Calculated properties

TiFeCoSi (F-43m, no. 216), (001) plane strained biaxially by -0.75% by r2SCAN meta-GGA → magnetization M 0.25 μB/atom [measured: unstrained TiFeCoSi (F-43m): saturation moment per atom 0.3108 μB (magnetometry)]
Mo3Rh2Co (P-6m2, no. 187) by PBEsol+SOC → magnetization M 0.07 μB/atom
NiAlO3 (R-3, no. 148) by DFT (PBEsol) → magnetization M 0.20 μB/atom
HfFe4Pd (F-43m), +2.25% shear strain between [110] and [001] by r2SCAN meta-GGA → magnetization M 1.59 μB/atom
Ta2FeCoPt4 (Cmmm) by HSE06 hybrid DFT → magnetization M 0.57 μB/atom
Ag2MnSnS4 (I-42m, no. 121) by DFT (PBEsol) → magnetization M 0.00 μB/atom
Li2VI3F (Immm, no. 71) by r2SCAN meta-GGA → magnetization M 0.43 μB/atom
SrMoF6 (P312) by AM05 → magnetization M 0.25 μB/atom